compound, space group, system, method, remark, result, expt.
tetragonal Sr2LuV2O7, I4mm, -, PBE+U, -, average volume per atom 12.8 Å^3/atom, -
GaBP2, P-6m2, -, r²SCAN+rVV10, -, cell length a 3.601 Å; unit cell dimension c 7.314 Å; density ρ 2.880 g/cc; average nearest-neighbor distance ⟨d_NN⟩ 2.079 Å, -
MoS2, -, free-standing 2D crystal, DFT (LDA), -, cell length a 3.116 Å; average nearest-neighbor distance ⟨d_NN⟩ 2.375 Å; thickness d from the bottommost to the topmost atom 3.103 Å; shortest Mo nearest-neighbour distance 2.375 Å; largest Mo–ligand distance in the first coordination shell 2.375 Å, -
orthorhombic MnNiCl4, Cmmm, -, DFT-PBE, -, highest spin magnetic moment among all atomic sites 4.289 Bohr magnetons, -
tetragonal RuNiAl2, P4/mmm, -0.5% uniaxial strain along [100], PET-OMat-S (machine-learned potential), without LO-TO splitting, highest phonon wavenumber at q = 0 (without LO–TO splitting) 378 cm-1, -
trigonal Sn2GeTe3, P-3m1, +2.4% uniaxial strain along [1-100], DFT-PBEsol, -, average volume per atom 29.5 Å^3/atom, -
InAsO4, P3121, +0.8% biaxial strain in the (0001) plane, DFT (LDA), -, calculated minimum vertical band gap 2.346 eV, -
monoclinic Ta3VO10, Pm, -, PET-OMAD-S (machine-learned potential), -, min. optical phonon freq. at Γ (imag. as negative) -571.2 cm-1, -
hexagonal PbZnTe2, P-6m2, -, PBEsol+D3, -, calculated minimum vertical band gap 0.552 eV, -
SiMoN2F4, Amm2, on the lattice of GeMoN2F4, PW91, doubtful, m_e* 2.62 mₑ, -
tetragonal Si2C3, I-4m2, -, GFN1-xTB (tight binding), -, average volume per atom 10.0 Å^3/atom, -
Zr3Si5C8, P-4, +1% biaxial strain in the (100) plane, DFT (LDA), doubtful: the gap is so narrow that the bands may be inverted, m_e* 0.45 mₑ, -
CdF2, Pbcn, -, DFT-PBE, -, m_e* 0.42 mₑ, CdF2 (Fm-3m): electron mass 0.4 m_e
HfSSe, -, free-standing 2D crystal, DFT (LDA), doubtful, ionization potential (IP) 5.84 eV, -
orthorhombic Fe3CoPt4Ni4, Pmm2, "+2% uniaxial strain along [100], other dimensions held", DFT-PBE, -, calculated band gap 0.00 eV, -
hexagonal RhCo, P-6m2, +1% biaxial strain in the (0001) plane, DFT-PBE, -, strain along the (0001) plane normal -0.600 %, -
Ba2TiSnO6, P4/mmm, +2% biaxial strain in the (110) plane, DFT-r2SCAN, -, cell length a 5.765 Å; unit cell dimension c 4.160 Å; density ρ 6.454 g/cc; average nearest-neighbor distance ⟨d_NN⟩ 2.188 Å; shortest Ti nearest-neighbour distance 1.951 Å; largest Ti–ligand distance in the first coordination shell 2.080 Å, -
alpha-GeTe, R3m, -2.4% biaxial strain in the (0001) plane, WC, doubtful: the gap is so narrow that the bands may be crossed or inverted, calculated minimum vertical band gap 0.369 eV, -
hexagonal AgBPb, P63/mmc, -, rSCAN, doubtful: it includes the strain energy of another functional's geometry, E_f 1.08 eV atom⁻¹, -
Fe5Co4Pd, P4/mmm, -, DFT-PBE, -, average volume per atom 12.0 Å^3/atom, -
rock-salt InN, Fm-3m, -, WC, -, "speed of sound (longitudinal, polycrystalline) 6.063 km/s; transverse sound velocity v_t of the polycrystalline aggregate 3.477 km/s; θ_D from elastic constants 493.4 K", "InN (wurtzite, P63mc): Debye temperature 660 K (calorimetric, calorimetry)"
orthorhombic MgSiN2, Pna21, "+2% uniaxial strain along [100], other dimensions held", HSE06@PBE, -, calculated band gap 5.13 eV, unstrained MgSiN2 (Pna21): band gap 5.6 eV (X-ray emission and absorption)
crednerite CuMnO2, -, -1.5% uniaxial strain along [010], DFT-PBEsol, -, largest O–ligand distance in the first coordination shell 1.919 Å, -
orthorhombic GeSi2O6, C222, -0.5% biaxial strain in the (001) plane, DFT-PBE, -, calculated minimum vertical band gap 4.678 eV, -
rhombohedral Y2Sc2InN5, R3m, -2.25% uniaxial strain along [0001], RPBE, -, calculated band gap 0.58 eV, -
beta′-AgZn, -, -1.5% biaxial strain in the (001) plane, DFT-PBE, -, average volume per atom 16.3 Å^3/atom, unstrained AgZn (Pm-3m): volume 15.72 Å³/atom (diffraction)
monoclinic ScTaO4, C2/c, -, RPBE, doubtful: it includes the strain energy of another functional's geometry, energy per atom referenced to the P-4m2 structure -102.4 meV atom⁻¹, -
WMoSe4, -, "free-standing 2D crystal, +0.75% uniaxial strain in its plane, at right angles to a shortest lattice vector", HSE06@PBE, -, calculated minimum vertical band gap 2.076 eV, -
rhombohedral BiFeO3, -, +3% uniaxial strain along [0001], MACE-MPA-0 (machine-learned potential), not the ground state, strain-induced change in total energy 4.425 meV atom⁻¹; tension-positive uniaxial stress 3.628 GPa, -
tetragonal LuAg2, I4/mmm, -, DFT (LDA), doubtful: it includes the strain energy of another functional's geometry, E_f -0.31 eV atom⁻¹, -
GeGaSbTe4, -, free-standing 2D crystal, DFT-r2SCAN, -, electronic DOS g(E_F) 0.400 states/eV per atom, -
monoclinic Hf2TaC3, C2/m, C2/m order with 50% unlike pairs, DFT (LDA), -, average DOS within approximately ±0.4 eV of the Fermi level 0.222 states/eV per atom, -